WC gives 4H-Ag (0001) (P6_3/mmc, #194) (16.3 Å film) (remark: doubtful: the k-mesh, or the interpolation on it, may be too coarse) an electron work function of 4.6 eV. In experiments on Ag (Fm-3m), the work function is 4.7 eV (photoelectric).
LDA gives rock salt CdO (001) (4.7 Å film) (remark: doubtful) an electron work function of 5.3 eV.
r²SCAN gives Ge2PdPt (100) (Pmn2_1, #31) (5.5 Å film) an electron work function of 4.6 eV.
PBEsol predicts that Mg3Sc (111) (Pm-3m, #221) (10.3 Å film) has an electron work function of 3.7 eV.
WC predicts that tetragonal Si2W (100) (9.7 Å film) has an electron work function of 5.0 eV. Measurements on Si2W (I4/mmm) find a work function of 4.7 eV (approximate mid-value of reported values).
PBE predicts that the (10-10) surface of SiNb2N3 (P-3m1) (7.4 Å film) has an electron work function of 3.8 eV.
PBE gives C3HfNbTa (010) (Imm2, #44) (6.7 Å film) an electron work function of 3.5 eV.
r²SCAN predicts that N2VW (100) (Imm2, #44) (9.8 Å film) has an electron work function of 4.6 eV.
rSCAN predicts that Au (001) (8.3 Å film) has an electron work function of 5.1 eV. Experimentally, it has a work function of 5.47 eV (fcc, single crystal, (001) face).
PBEsol gives GeRu2Si (001) (P2_1, #4) (9.5 Å film) an electron work function of 4.6 eV.
PBE gives epsilon-NTa (10-10) (P-62m, #189) (12.1 Å film) an electron work function of 4.4 eV. In the lab, NTa (phase not stated) shows a work function of 4.3 eV (film, approximate, gate metal).
PBEsol gives C6Hf5Ti (100) (C2/m, #12) (4.8 Å film) an electron work function of 3.7 eV.
PBEsol gives PdSe2 (010) (Pa-3, #205) (6.3 Å film) an electron work function of 5.2 eV. In the lab, PdSe2 (puckered pentagonal layered, Pbca) shows a work function of 4.88 eV (film, 20 layers, Kelvin probe force microscopy).
PBEsol gives L21 Co2FeSi (110) (5.9 Å film) an electron work function of 4.9 eV.
PBEsol predicts that the (010) surface of InAlBi2 (Amm2) (9.1 Å film) has an electron work function of 4.3 eV.
PBE predicts that MoPt2-type Pt2V (001) (Immm, #71) (4.2 Å film) has an electron work function of 5.4 eV.